Simulation summary

Compound  Space group  Case  experiment  Method  Remark  Result
low-density amorphous InGaZnO₄ (5.53 g/cm³)  -  Ga atom (bonded to 4 O; 3.86 Å from the defect) at an O vacancy (charge 0; the missing O was bonded to 1 In, 1 Ga and 1 Zn; nearest metals Zn at 2.2 Å, In at 2.2 Å, Ga at 2.6 Å, Zn at 3.2 Å and Zn at 3.3 Å)  -  HSE06 on r2SCAN geometries  such values missed their lab check; a learned potential made the glass; it may ionize in a larger cell  ⁷¹Ga NMR quadrupolar coupling parameter C_Q 20.2 MHz
m-ZrO₂  -  hydrogen at the oxygen position (HO), orientation average for 1×10²⁰ defects per cm³ of charge +1 on 3-coordinated O sites, excluding phonon scattering by free carriers  -  PBEsol (partly with r2SCAN force constants) + T-matrix and Boltzmann transport  the same calculation in r2SCAN missed its lab check on dopants that give free carriers; the defect's scattering is probably a little low; the host's anharmonic force constants fit less well than usual  200 K lattice thermal conductivity 15.9 W m⁻¹ K⁻¹; 400 K lattice thermal conductivity 7.59 W m⁻¹ K⁻¹; 600 K lattice thermal conductivity 5.25 W m⁻¹ K⁻¹
otherwise H-terminated Si(110)  -  band of the rock of SiH3 bonded to Si (2 modes per cell) at the reacting site before the step SiH3* → SiH* + H2(g) (at two bonded surface atoms (Si-SiH3 and Si-H)), in-plane cell area of 1.3 nm²  -  rev-vdW-DF2  -  intensity-weighted average harmonic wavenumber 506 cm^-1
clean Pt(111) surface  -  reaction Ru(tmm)(CO)3 → Ru(tmm)(CO)2* + CO* (Ru(tmm)(CO)3 = tricarbonyl(trimethylenemethane)ruthenium) at a full inhibitor layer of ethanol (bound by EtOH → C2H5O* + ½ H2; 4.2 per nm²), less one molecule per cell,, A = 1.67 nm² per cell  -  r2SCAN+rVV10  -  QTAIM charge of the reacting Ru atom at the transition state 0.70 e; QTAIM charge of the reacting C atom at the transition state 0.78 e
clean Ir(111) surface  -  surface Ir atom (bonded to 9 Ir, and to Cl of the adsorbate; 0.1 Å above the adsorbate-free surface's top heavy atom) beside intact adsorbed MoO2Cl2, adsorption density 0.98 nm⁻²  -  r2SCAN+rVV10  partly dissociated, with a bond stretched by over 18%; at best metastable, as a reacted form is lower  minimum Ir–Ir bond length 2.69 angstrom; longest Ir-Ir bond distance 2.77 angstrom; surface–adsorbate Ir–Cl bond length 2.38 angstrom
subsurface H_i in Rh(111)  -  H coverage 10.6 atoms/nm² (6 per cell), most weakly bound atom at its most stable site 2.15–4.3 Å below the surface, the rest staying adsorbed  -  rev-vdW-DF2  -  H z-coordinate relative to the top atoms of the clean slab (positive towards vacuum) -3.28 angstrom; shortest d(H–Rh) 1.92 angstrom; r(H···H) to the closest other H in the layer 4.57 angstrom; Bader effective charge of H -0.06 e
RuAl  Pm-3m  (320) surface, unreconstructed, vicinal to (110), lowest-energy edge termination in PBEsol at midway chemical potentials, whose least coordinated atom is Al with 8 neighbours, with 0.5 more Al atoms per period than the crystal and its terraces would have  -  r2SCAN+rVV10 on rescaled PBEsol geometries  not checked against measurements  γ_surf (chemical potentials midway between the pure elements' limits) 2.50 J/m^2
gaseous nBu⁻  -  singlet, anion of: butyl radical  -  ωB97X-D3(BJ)  the ion is at best metastable  shortest bond distance r(C–C) 1.527 angstrom; greatest internuclear distance between two C atoms bonded to each other 1.540 angstrom; minimum bond length d_min(C–H) 1.102 angstrom; r_max(C–H) 1.129 angstrom
2H-AlN  -  iron in an interstitial position (Feᵢ), defect density 1e20 cm-3, +1 charge state, 3 unpaired spins, electron-phonon scattering not included  -  HSE06 (partly with r2SCAN force constants) + T-matrix and Boltzmann transport  the same calculation in r2SCAN missed its lab check on dopants that give free carriers; the defect's scattering is probably a little low; leaves out scattering by the defect's spin or reorientation  average inverse relaxation time for phonon-defect scattering at 2 THz (force-constant change ΔK only) 0.16 ns⁻¹; average inverse relaxation time for phonon-defect scattering at 3 THz (force-constant change ΔK only) 0.95 ns⁻¹; average inverse relaxation time for phonon-defect scattering at 4 THz (force-constant change ΔK only) 3.6 ns⁻¹; average inverse relaxation time for phonon-defect scattering at 6 THz (force-constant change ΔK only) 45 ns⁻¹; average inverse relaxation time for phonon-defect scattering at 8 THz (force-constant change ΔK only) 100 ns⁻¹; average inverse relaxation time for phonon-defect scattering at 12 THz (force-constant change ΔK only) 140 ns⁻¹
sapphire (Al₂O₃)  -  oxygen vacancy (VO), spin-polarized, total moment 1 μB at charge state +1 and 0 μB at charge state 0  -  HISS  -  offset ΔQ of the potential energy curve minima for charge states +1 and 0 1.93 amu^½ Å; maximum displacement of any atom between the q = +1 and q = 0 geometries 0.22 angstrom
Ni adatom on Ni/Si-terminated fluorite NiSi2(331)  -  bulk-truncated surface, most stable termination  -  GGA-PBEsol  not checked against measurements; which defect holds an off-stoichiometry is unsure; this ideal face wouldn't be stable in equilibrium  effective formation energy at 300 °C relative to the stoichiometric bulk crystal 0.95 eV
orthorhombic Ga  Cmcm  setting with a shortest and b longest  a = 2.9, b = 8.13, c = 3.17 Å (257 K, diffraction, on the paper's own axes)  r²SCAN  the lattice has imaginary phonons at 295 K in one or more functionals  unit-cell parameter a 2.740 angstrom; cell parameter along the b axis 7.935 angstrom; unit-cell parameter c 3.338 angstrom
gas-phase reaction V(NtBu)(OEt)3 → V(NtBu)(OEt)2 + OEt  -  -  -  PBE0-D3(BJ)  not checked against measurements  bond dissociation enthalpy at 298 K 334.4 kJ/mol; reaction entropy ΔSr (298 K, 1 bar) 231 J/(mol K)
gas-phase dissociative ionization e⁻ + AlCl(NHMe) → Al(NHMe) + Cl⁺ + 2 e⁻  -  -  -  ωB97M-V//ωB97X-D3(BJ)  not checked against measurements  reaction threshold energy from thermochemistry at 0 K 16.20 eV
two-atom system of uncharged Hf and Bi in free space  -  lowest unrestricted SCF solution located  -  scalar-relativistic r2SCAN  -  Nα − Nβ at R = 2.2 Å 1; Nα − Nβ at R = 2.4 Å 1
Pd adsorbed on free-standing monolayer 1T-SnS₂  -  -  -  HSE  a hybrid suits the metal reservoir poorly; not checked against measurements  E_f(q = 0), μ_Pd = μ(fcc Pd) 0.32 eV
second activated complex formed as NH₃ breaks the Si–N bond of Si(NH₂)₂(OH)–NHSiH₃ (a cluster mimicking silicon nitride) in aqueous medium  -  3 further explicit waters, etchant at 1 mol/L, associative path; at this point: H transfer  -  B3LYP-D4/C-PCM  -  Si–N_LG distance (LG: leaving group) 1.927 angstrom; imaginary-mode frequency νi (magnitude) 834 cm^-1
cleavage of the Ga–P bond by HF in water for the Ga(OH)₂(H₂O)-PH₂ cluster model of GaP  -  pathway with the entering group first bound to the metal, at 1 M etchant with 4 more explicit waters  -  ωB97M-V/C-PCM//B3LYP-D4  this method missed its lab check; the change with temperature is unreliable; the metal has fewer neighbors than in many solids, so may react far more easily than its film; the metal may hold too few waters; ωB97M-V's barriers on metals are below measured ones  log10 of the Eyring rate constant per bond (s⁻¹) at 80 °C and 1 M etchant 0.9
Cu3Au-type Zr₃In  -  structure optimized with r2SCAN  -  r2SCAN+SOC + Boltzmann transport with a constant mean free path  not checked against measurements  orbital magnetoresistance with the field perpendicular to the current (three-axis average, field × mean free path = 100 T nm) 1.5 %; orbital magnetoresistance with the field perpendicular to the current (three-axis average, field × mean free path = 1000 T nm) 31 %; longitudinal orbital magnetoresistance Δρ/ρ at Bℓ = 100 T nm, averaged over three axes 0.77 %; longitudinal orbital magnetoresistance Δρ/ρ at Bℓ = 1000 T nm, averaged over three axes 11 %
amorphous Si3N4 with 4.3 NH2 and 4.3 NH per nm²  -  bis(cyclopentadienyl)ruthenium adsorbed on a full inhibitor layer of acetic acid (bound by AcOH + NH2* → C2H3O2* + NH3; 4.3 per nm²), 1.16 nm² cell  -  transition-state theory on optB88-vdW//r2SCAN+rVV10  not checked against measurements; one patch of a glass that a learned potential made; the slab has a lower form; with estimated vibrations  Arrhenius desorption activation energy of the intact molecule at 250 °C 0.83 eV; log10[k_des,mol (s⁻¹)] at 150 °C 6.4; log10[k_des,mol (s⁻¹)] at 250 °C 8.3; log10[k_des,mol (s⁻¹)] at 350 °C 9.6
amorphous oxide with a metal composition of In:Ga:Zn = 3:2:1  -  O vacancy (charge +1; the missing O was bonded to 3 In and 1 Ga; nearest metals Ga at 1.5 Å, In at 1.9 Å, In at 2.3 Å, In at 2.9 Å and Ga at 3.7 Å)  -  HSE06 on r2SCAN geometries  not checked against measurements; a learned potential made the glass; this form is never the stable one in HSE06  rms width of the whole ESR spectrum from In, Ga and H hyperfine coupling 95.5 mT; residual In, Ga and H hyperfine-induced ESR width without the dominant nucleus (SD of the full spectrum about its centre) 37.9 mT; normalized participation ratio of the spin density (~170-atom cell) 0.051
reaction NiCp(NO)* → Ni(Cp)* + NO* on Ni/Si-terminated NiSi(111)  -  -  -  r2SCAN+rVV10//rev-vdW-DF2  the same calculation in rev-vdW-DF2 missed its lab check  barrier height from the adsorbed reactant to the transition state 0.36 eV; apparent activation energy relative to the gas-phase reactant -2.90 eV
bare W(110)  -  reaction Mo(CO)6 → Mo(CO)5* + CO* at a full inhibitor layer of hexanethiol (bound by HexSH → C6H13S* + ½ H2; 6.1 per nm²), 1.48 nm² cell  -  rev-vdW-DF2//r2SCAN+rVV10  not checked against measurements; other bonds change too; the inhibitors move aside, over an unknown barrier; the top may be a constrained point on the way into the layer  apparent barrier (transition state vs. separated reactants) 3.04 eV; inhibitor-induced shift in transition-state energy (inhibited minus uninhibited surface, each at its best site) 7.88 eV
cyclo[CH₂CH₂CHCHCH]* on Ru(10-15)  -  -  -  RPBE//rev-vdW-DF2  the same calculation in rev-vdW-DF2 missed its lab check  formation energy referenced to gas-phase CH₄ and H₂ 4.72 eV
[CoCl₂(OH)(H₂O)₃](aq)  -  geometry: octahedral, multiplicity: 1  -  B3LYP-D4/C-PCM with 12 explicit outer waters  a species often fell apart among outer waters  mean Co–Cl bond distance 2.265 angstrom; average Co–O(hydroxide) bond length 1.883 angstrom; mean bond length ⟨Co–Ow⟩ 1.968 angstrom; nHB donated to outer-shell waters 6; hydrogen-bond number NHB (donor: outer waters, acceptor: solute) 6
the gas-phase ligand exchange Ni(tmeda)Cl2 + BH3 → NiH(tmeda)Cl + BH2Cl  -  tmeda: tetramethylethylenediamine  -  PBE0-D3(BJ)//ωB97X-D3(BJ)  not checked against measurements; a ground state's spin is unsure  heat of reaction ΔH at 298 K 66.9 kJ/mol
clean NiAl(110) surface  -  C atom (bonded to H and 2 C, and to Ni of the surface; one of 4 alike) of intact adsorbed CpH, adsorption density 1.08 nm⁻²  -  RPBE ΔSCF on r2SCAN+rVV10 geometries  not checked against measurements  core-level C 1s binding-energy shift (relative to C bonded to H and 2 C in gaseous CpH, 1.35 and 1.49 Å from its heavy neighbours, after adding the adsorbate-free surface's work function) -1.12 eV
cubic Pb  Fm-3m  (001)-oriented single crystal, current direction [110], completely diffuse boundary scattering at the surfaces  -  r2SCAN + a Boltzmann size-effect model  not checked against measurements; the phonons aren't converged; the lattice has imaginary phonons at 295 K in one or more functionals  electrical resistivity at T = 295 K for a square cross-section interconnect line with 5 nm width 34.8 μΩ-cm; electrical resistivity at T = 295 K for a square cross-section interconnect line with 10 nm width 25.8 μΩ-cm; electrical resistivity at T = 295 K for a square cross-section interconnect line with 20 nm width 21.5 μΩ-cm
2:1:2 amorphous In-Ga-Zn oxide (In:Ga:Zn atomic ratio)  -  -  -  r²SCAN  a learned potential made the glass  share of O atoms that are 3-coordinate 37 %; share of O atoms that are 4-coordinate 62 %; share of O atoms that are 5-coordinate 1 %
cubic Mo  Im-3m  free-standing [111] NW (diameter 2.11 nm), 61-atom repeat unit, axial transport at 300 K  -  RPBE on rescaled r2SCAN geometries  not checked against measurements; the k-mesh may miscount a channel  ballistic Landauer conductance 55.5 G₀; Sharvin conductance per unit area 1.21 ×10¹⁵ S/m²; ballistic conductance per area normalized to the bulk value 0.993; conductivity relative to bulk at the same constant relaxation time 0.666
amorphous SiO₂ slab terminated with OH at an areal density of 4.1 nm⁻²  -  etch step (*O)3SiF + COF2(g) → (*O)2SiF2 + *OCOF (COF2 breaking the Si-O back bond), reacting Si: initial d(Si-F) = 1.58 Å, d(Si-O) = 1.60, 1.61, 1.63 Å, 1.63 Å bond broken, 1.45 nm² supercell  -  r2SCAN+rVV10  one patch of a glass that a learned potential made; one site of one small amorphous model; the reference surface relaxed to a lower form; the surface is metastable, as it has a lower form  Si-F distance at the transition state (a bond that the reaction forms) 1.89 Å; O-C distance at the transition state (a bond that the reaction forms) 1.66 Å; scissile F–C bond length in the transition structure 1.64 angstrom; scissile Si–O bond length in the transition structure 1.79 angstrom; lower bound on the wavenumber of the unstable (imaginary) mode at the TS 304 cm^-1
splitting of Si(CH₃)(OH)₂–OSiH₃ (a cluster mimicking low-k organosilica) at the Si–O bond by NH₃ under aqueous conditions  -  extra explicit waters: 3, etchant: 1 M, mechanism: associative  -  DLPNO-CCSD(T)/CBS//B3LYP-D4 plus ωB97M-V/SMD solvation  this method missed its lab check  reactant-complex free energy at 25 °C, referenced to the free reactants 34.8 kJ/mol; Gibbs free energy of the first transition state (Si-N bond formation) relative to the separated reactants at 25 °C 60.8 kJ/mol; G(adduct intermediate) − G(separated reactants) at 25 °C 59.2 kJ/mol; G_rel(TS2) at 25 °C (Si–O bond rupture, isolated reactants = 0) 119.7 kJ/mol; G(product complex) − G(separated reactants) at 25 °C 91.5 kJ/mol